Simulation summary

TaP (space group P-6m2); PW91; volume 15.9 Å³ per atom
cubic AlP; r²SCAN; volume 20.6 Å³ per atom
KLiBi2O6 (space group R32); GGA-PBEsol; volume 13.6 Å³ per atom
tetragonal LuScTa2O8 (space group I-4, #82); GGA-PBE; volume 11.6 Å³ per atom
monoclinic InTaCl8 (space group P2, #3); PBE+D3(BJ); volume 27.6 Å³ per atom
rock-salt LaSb, pressure: 0.5 GPa; r²SCAN; volume 35.0 Å³ per atom [lab value: LaSb (Fm-3m) at ambient pressure: volume = 34.35 Å³/atom (diffraction)]
trigonal Ga3Al5As8 (space group P3m1, #156), ε_biax = +1.2% in the (11-20) plane; PET-MAD-S 1.6 (machine-learned potential); volume 23.3 Å³ per atom
rhombohedral HgSnN2 (space group R3m, #160); GGA-PBEsol; volume 16.2 Å³ per atom
trigonal InGaSb2 (space group P3m1, #156), ε_biax = -1% in the (0001) plane; GGA-PBEsol; volume 30.9 Å³ per atom
hexagonal MnS (space group P63/mmc, #194); GGA-PBE; volume 16.1 Å³ per atom [lab value: MnS (F-43m): volume = 21.95 Å³/atom (diffraction)]
TiSi (space group Cmmm), -1% biaxial strain in the (010) plane; GGA-PBE; volume 14.6 Å³ per atom
tetragonal TaNbC2 (space group P4/mmm, #123); GGA-PBE; volume 11.2 Å³ per atom